Calculated properties

AgAlMn2O6 [P4/mmm] by GGA-PBE → magnetic moment per atom 0.60 μB per atom
Al9 Ca1 Mn2 [P6/mmm] by GGA-PBE → magnetic moment per atom 0.00 μB per atom
hcp nickel [P6<sub>3</sub>/mmc] by LDA (remark: doubtful) → magnetic moment per atom 0.59 μB per atom; vs measured: Ni (Fm-3m): saturation moment per atom 0.616 μB (extrapolated to 0 K)
Bi1 Fe1 La2 O6 [R-3] by GGA-PBEsol → magnetic moment per atom 0.50 μB per atom
Ga1 Pb1 V6 [Pm-3] by GGA-PBEsol → magnetic moment per atom 0.22 μB per atom
Fe2 O9 Se3 [P6<sub>3</sub>/m] by r²SCAN (remark: not the ground state) → magnetic moment per atom 0.71 μB per atom
Mg1 Mn1 S1 Se1, 2D form by LDA (remark: not the ground state) → magnetic moment per atom 1.25 μB per atom
Fe3Sn [Fm-3m], spins ferromagnetic by r²SCAN → magnetic moment per atom 1.89 μB per atom; vs measured: Fe3Sn (P63/mmc): saturation moment per atom 1.7 μB (single crystal, 2 K, SQUID magnetometry)
Ba5 Bi1 Mn2 O10 [I4/mmm] by PBE+U → magnetic moment per atom 0.39 μB per atom
Nb1 O4 Ti1 [R-3m] by GGA-PBE → magnetic moment per atom 0.17 μB per atom
Sr3NiRhO6 [R-3c] by r²SCAN → magnetic moment per atom 0.16 μB per atom
Cu2SnGeO6 [R3] by LDA → magnetic moment per atom 0.20 μB per atom
VSeTe [P-6m2], on the lattice of MoSeTe by PBE+D3(BJ) → magnetic moment per atom 0.31 μB per atom
Fe1 La3 O6 [P3m1] by r²SCAN → magnetic moment per atom 0.50 μB per atom
Bi2 Cr1 Ni1 O6 [P4mm] by GGA-PBEsol → magnetic moment per atom 0.39 μB per atom
VBi4Al7O18 [P2] by r²SCAN → magnetic moment per atom 0.07 μB per atom
Au1 Mn1 [Pm-3m] by LDA (remark: not the ground state) → magnetic moment per atom 1.96 μB per atom
ordered MnSb<sub>0.5</sub>As<sub>0.5</sub> [P-6m2] by RPBE → magnetic moment per atom 1.63 μB per atom
Sr3Ru2O7 [I4/mmm] by HSE → magnetic moment per atom 0.33 μB per atom
Hf1 Mo1 O8 Ti2 [Imm2] by WC → magnetic moment per atom 0.17 μB per atom
MoReTe4 [P-6m2], at 1.5 GPa by GGA-PBE → magnetic moment per atom 0.10 μB per atom
Mn2SbPb [P-6m2] by MS2 → magnetic moment per atom 1.71 μB per atom
Au2 La1 Mn1 [P4/mmm] by GGA-PBEsol → magnetic moment per atom 1.03 μB per atom
Fe2Pt3Ni3 [P4mm], +1% biaxial strain in the (001) plane by GGA-PBE → magnetic moment per atom 1.16 μB per atom
NiFe3O6 [R3] by PW91 → magnetic moment per atom 0.54 μB per atom
Fe1 Mn1 Ni5 Pt1 [P4/mmm], (100)-plane biaxial strain: -2% by optB88-vdW → magnetic moment per atom 1.20 μB per atom
Ni4 Pd1 Pt1 [R-3m] by rSCAN → magnetic moment per atom 0.62 μB per atom
B2 Fe5 Si1 [I4/mcm], uniaxial strain ∥ [001]: -0.75% by GGA-PBEsol → magnetic moment per atom 1.09 μB per atom; vs measured: unstrained B2 Fe5 Si1 (tetragonal Cr5B3-type, I4/mcm): saturation moment per atom 1.169 μB (powder, 10 K, M(H) magnetisation)
Ti2NbVS8 [Pmmm], +3% shear strain between [010] and [100] by LDA → magnetic moment per atom 0.00 μB per atom
SrCaRuO4 [I4mm] by HSE → magnetic moment per atom 0.29 μB per atom
C14 ZrMn2 [P63/mmc] by GGA-PBE → magnetic moment per atom 0.45 μB per atom
Ba2 O6 Ru1 Ti1 [P4/mmm], (001)-plane biaxial strain: -1.5% by GGA-PBE (remark: doubtful) → magnetic moment per atom 0.01 μB per atom